Simulation summary

Calculations on trigonal ordered CuIn$_{0.5}$Al$_{0.5}$O$_2$ [P$\bar{3}$m1, no. 164] (-1.6% biaxial strain in the (0001) plane) with GGA-PBEsol yield a computed bandgap energy of 0.6 eV.
With HSE06@PBE, we obtain for monoclinic ordered Ge$_{0.25}$Si$_{0.75}$ [P2/m, no. 10] (+2.4% biaxial strain in the (001) plane) (remark: doubtful: the step to a band edge, which was taken from another method's bands, may not hold here) a computed bandgap energy of 0.4 eV.
With vdW-DF2, we obtain for trigonal TaSnS$_2$Se$_2$ [P3m1, no. 156] a computed bandgap energy of 0.0 eV.
Calculations on orthorhombic Cs$_2$SnBr$_2$I$_4$ [Imm2, no. 44] with PW91 yield a computed bandgap energy of 0.5 eV. As measured, Cs2SnBr2I4 (alloy, Fm-3m) has an optical gap of 1.4 eV (film, UV-vis-NIR absorption edge).
Calculations on a 2D sheet of ordered HfSe$_{1.5}$Te$_{0.5}$ with PBE+SOC yield a computed bandgap energy of 0.0 eV.
With r²SCAN, we obtain for trigonal Fe$_2$PdMn [P3m1, no. 156] (+2% biaxial strain in the (0001) plane) (remark: not the ground state) a computed bandgap energy of 0.0 eV.
Calculations on orthorhombic TlGaSeTe [Fmmm, no. 69] (+1.6% uniaxial strain along [100], other dimensions held) with HSE06@PBE (remark: doubtful: the k-points may have missed a band edge, or a crossing of bands) yield a computed bandgap energy of 0.7 eV.
With GW (G₀W₀@LDA), we obtain for rhombohedral CaTiO$_3$ [R3m, no. 160] a computed bandgap energy of 4.1 eV. When CaTiO3 (Pnma) is measured, the band gap is 3.4 eV (n-type).
With WC, we obtain for rhombohedral In$_2$NAs [R3m, no. 160] a computed bandgap energy of 0.0 eV.
With HSE06@PBE, we obtain for 2H-WSe$_2$ (+2.4% biaxial strain in the (0001) plane) a computed bandgap energy of 1.2 eV. Experimentally, WSe2 (P63/mmc) has a band gap of 1.2 eV (n-type).
With HSE, we obtain for cubic AlB$_3$P$_4$ [P$\bar{4}$3m, no. 215] a computed bandgap energy of 1.6 eV.
Calculations on monoclinic ZrSi$_3$O$_8$ [C2/m, no. 12] with HSE06@PBE yield a computed bandgap energy of 5.2 eV.
With GW (G₀W₀@PBE), we obtain for Al2PAs [R3m] a computed bandgap energy of 2.1 eV.
Calculations on TaNbO5 [P21/m] (+1.2% biaxial strain in the (001) plane) with GGA-PBEsol yield a computed bandgap energy of 1.7 eV.
Calculations on tetragonal Hf$_2$PbSiO$_8$ [I$\bar{4}$m2, no. 119] with GGA-PBE yield a computed bandgap energy of 2.2 eV.
Calculations on orthorhombic ordered Mg$_{0.5}$Cd$_{0.5}$S$_{0.25}$Te$_{0.75}$ [Pmm2, no. 25] with HSE06@PBE yield a computed bandgap energy of 1.8 eV.